When AgIn (P3m1) (+1.6% uniaxial strain along [0001], other dimensions held) is calculated with GGA-PBEsol (remark: doubtful), the D(E) averaged from about 0.2 eV below to about 0.2 eV above E$_F$ is 0.322 states/eV per atom. We ran PET-OMAD-S+D3(BJ) (machine-learned potential) on ordered GaTe$_{0.5}$Se$_{0.25}$S$_{0.25}$ (Cm) and found that its volume per atom is 24.8 Å3/atom. We ran GGA-PBEsol on Rb$_6$AuCuO$_2$ (P$\bar{6}$m2) (+2.4% (0001) biaxial strain) and found that its out-of-plane strain normal to (0001) is -0.211 %. We ran DFT-LDA on MnFeGe (P6$_3$/mmc) (+0.5% (0001) biaxial strain) and found that its volume per atom is 11.5 Å3/atom. When Ti4Se3Te5 (P3m1) is calculated with DFT-LDA, the D(E) averaged from about 0.4 eV below to about 0.4 eV above E$_F$ is 0.644 states/eV per atom. When CrAsO4 (I-4) is calculated with r2SCAN meta-GGA, the D(E) averaged from about 0.2 eV below to about 0.2 eV above E$_F$ is 0.678 states/eV per atom, the spin polarisation near the Fermi level is 100 % and the max. atomic spin moment m$_s$ is 2.348 μB. We ran PBE+D3(BJ) on Mg2AsCl (R3m) and found that its volume per atom is 26.1 Å3/atom. When VFeSb (F$\bar{4}$3m) (same cell size and shape as NbFeSb) is calculated with MS2 (remark: doubtful), the magnetic moment per atom is 0.00 μB per atom. We ran SCAN on ordered CsPbCl$_{1.5}$Br$_{1.5}$ (P$\bar{4}$m2) and found that its calculated band-gap energy is 2.27 eV. In experiments on CsPbCl1.5Br1.5 (alloy, Pnma), the band gap is 2.6 eV (diffuse reflectance). When ZrSiTe (P4/nmm) (+1% (100) biaxial strain) is calculated with PBE+D3(BJ) (remark: without LO-TO splitting), the highest phonon wavenumber at q = 0 (without LO–TO splitting) is 337 cm-1. We ran HSE06 hybrid DFT on an ultrathin sheet of ordered W$_{0.5}$Mo$_{0.5}$Se$_2$ (uniaxial strain of +3.6% in the sheet plane, transverse to the shortest primitive vector, no Poisson relaxation) and found that its calculated minimum direct band gap is 1.878 eV. We ran DFT-LDA on NiAs-type NiTe (P6$_3$/mmc) (ε_[0001] = -2%, uniaxial) and found that its volume per atom is 17.4 Å3/atom. Experiment gives unstrained NiTe (P63/mmc) a volume of 18.15 Å³/atom (diffraction). We ran DFT-LDA on Zn2SeTe (R3m) and found that its volume per atom is 24.6 Å3/atom. When CuInBr4 (C2/m) (at 2 GPa) is calculated with GLLB-SC (remark: doubtful), the electron effective mass is 0.71 m_0. When ScAg$_2$ (I4/mmm) is calculated with GGA-PBEsol, the basal-plane ρλ is 15.63 10⁻¹⁶ Ω m² and the ρλ figure of merit for c-axis transport is 16.55 10⁻¹⁶ Ω m². When Sb (Pm$\bar{3}$m) is calculated with GGA-PBE, the volume per atom is 29.8 Å3/atom. Measurements on Sb (Pm-3m) find a volume of 31.55 Å³/atom (diffraction).